Simulation summary

formula; space group; case; theory; remark; result; measured
TaMoC2; P3; -; DFT (r2SCAN); -; "lattice constant a 5.258 Å; c 5.843 Å"; -
Ta4NbC4 (001) surface; I4/m; 8.9 Å film; PET-OMat-S (machine-learned potential); -; surface energy σ 1.67 J/m^2; -
TaReSi; P31m; Nb replacing Ta (Nb_{Ta}), 1 in 9; r2SCAN+SOC; -; density of electronic states g(E) within roughly 0.4 eV on either side of the Fermi level 0.532 states/eV per atom; -
Pd3CuIn2; P4/mmm; -; HSE12s; -; density of electronic states g(E) within roughly 0.2 eV on either side of the Fermi level 0.303 states/eV per atom; -
TlMnVCl6; P312; neutral Cu interstitial, 27-atom cell; DFT (r2SCAN); -; "density of electronic states g(E) within roughly 0.4 eV on either side of the Fermi level 0.217 states/eV per atom; spin polarisation of the electronic states near the Fermi level 97.46 %; M_tot per cell 22 Bohr magnetons; maximum spin magnetic moment on a single atom 4.534 Bohr magnetons"; -
La8PtAu2; C2/m; (110) surface, 5.0 Å film; HSE12s; -; density of electronic states g(E) within roughly 0.2 eV on either side of the Fermi level 1.077 states/eV per atom; -
MoRu (100) surface; C2; 10.5 Å film; DFT (r2SCAN); -; density of electronic states g(E) within roughly 0.2 eV on either side of the Fermi level 0.992 states/eV per atom; -
Rh5NiAl4 (110) surface; P4/mmm; 6.3 Å film; DFT (PBEsol); -; "density of electronic states g(E) within roughly 0.2 eV on either side of the Fermi level 0.748 states/eV per atom; spin polarisation of the electronic states near the Fermi level -21.89 %; maximum spin magnetic moment on a single atom 0.931 Bohr magnetons"; -
Ba4InO; I4_1/a; -; r2SCAN+rVV10; -; heat of formation -1.08 eV per atom; -
TiAg2Cu3Al4; Cm; neutral interstitial B (B_{i}), 30-atom cell; DFT (PBEsol); -; largest host-atom relaxation distance 0.475 Å; -
Fe2GeO5; Cmcm; (001) surface, 4.7 Å film; DFT (PBEsol); -; surface energy σ 0.60 J/m^2; -
LaOH; R-3m; Cl replacing O (Cl_{O}), 1 in 8; DFT (r2SCAN); -; "calculated maximum gap around the Fermi energy 2.281 eV; calculated HOMO-LUMO gap 0.598 eV"; -
Sc4CoZnGa2; R-3m; neutral Ga antisite on the Sc site (Ga_{Sc}) (14-fold site), 32-atom cell; vdW-DF-cx; -; "density of electronic states g(E) within roughly 0.4 eV on either side of the Fermi level 0.605 states/eV per atom; spin polarisation of the electronic states near the Fermi level -0.24 %; M_tot per cell 2.126 Bohr magnetons; maximum spin magnetic moment on a single atom 1.003 Bohr magnetons"; -
delafossite silver aluminate; R-3m; Y replacing Ag (Y_{Ag}), 1 in 7; DFT (LDA); -; "calculated maximum gap around the Fermi energy 1.349 eV; calculated HOMO-LUMO gap 0.000 eV"; undoped AgAlO2 (R-3m): optical gap 3.6 eV (powder, diffuse reflectance)
Ta6W5Mo (010) surface; Immm; 13.6 Å film; DFT (PBEsol); -; "average distance from each atom to its closest neighbor 2.742 Å; slab thickness between the outermost nuclei 11.25 Å; smallest interatomic separation 2.721 Å"; -
Ti3AlC; R-3m; Cd replacing Ti (Cd_{Ti}), 1 in 21; DFT (r2SCAN); -; density of electronic states g(E) within roughly 0.4 eV on either side of the Fermi level 0.639 states/eV per atom; -
ZnGaAsS; R3m; Sn replacing Ga (Sn_{Ga}), 1 in 13; r2SCAN+D3(BJ)-ATM+SOC; doubtful: it includes the strain energy of another functional's geometry; substitutional energy 2.04 eV; -
CdZn4S3Te2 (010) surface; Imm2; 6.1 Å film; DFT (r2SCAN); -; calculated bandgap energy 1.24 eV; -
Ti4NiBi2 (100) surface; I4/mcm; 10.5 Å film; hybrid DFT (HSE06); -; workfunction 4.35 eV; -
KCNSe; Pbcm; -; DFT (r2SCAN); -; "lattice constant a 6.895 Å; length of lattice vector b 6.822 Å; c 7.689 Å; ρ_calc 2.646 g cm⁻³; average distance from each atom to its closest neighbor 1.778 Å; smallest interatomic separation 1.183 Å"; KCNSe (P21/c): density 2.347 g/cm³
MnFe7 (100) surface; I4/mmm; 3.9 Å film; DFT (PBEsol); doubtful; net magnetic moment μ 1.69 μB per atom; -
Sr2CaAu2; P4/mbm; -; DFT (r2SCAN); -; density of electronic states g(E) within roughly 0.4 eV on either side of the Fermi level 0.581 states/eV per atom; -
Si5C; P2/m; Sb replacing Si (Sb_{Si}) (site 3 of 5), 1 in 20; DFT (PBEsol); -; density of electronic states g(E) within roughly 0.4 eV on either side of the Fermi level 0.148 states/eV per atom; -
Ti6CN2O3 (100) surface; C2/m; 19.1 Å film; DFT (PBEsol); -; density of electronic states g(E) within roughly 0.2 eV on either side of the Fermi level 0.452 states/eV per atom; -
CuO2F2; C2/m; -; SevenNet-0+D3(BJ) (machine-learned potential); -; "modulus of rigidity (Hill average) 8.28 GPa; aggregate Young's modulus Y (VRH) 21.31 GPa; Poisson's ratio (Hill) 0.287"; -
Nb4Ru8Li3In; Pm-3m; -; DFT (PBEsol); -; volume per atom 14.3 A^3/atom; -
Sr2AsI; -; slab cut parallel to the (11-20) plane, about 9 Å thick (on the ordered crystal's own axes); DFT (LDA); -; ionisation energy 3.71 eV; -
ScGaAl; P-6m2; Ta replacing Sc (Ta_{Sc}), 1 in 12; r2SCAN+SOC; doubtful; substitutional energy 1.77 eV; -
YIr2GaSi; P4/nmm; -; DFT (LDA); doubtful: it includes the strain energy of another functional's geometry; heat of formation -0.98 eV per atom; -
CsNa2TaS4; I-42m; -; DFT (PBEsol); -; static relative permittivity 7.6; -
tungsten digermanide; I4/mmm; Pt replacing W (Pt_{W}), 1 in 9; WC; -; density of electronic states g(E) within roughly 0.4 eV on either side of the Fermi level 0.283 states/eV per atom; -
Sn3TeSe3 (100) surface; P2_1/m; 8.8 Å film; r2SCAN+rVV10; -; density of electronic states g(E) within roughly 0.2 eV on either side of the Fermi level 0.298 states/eV per atom; -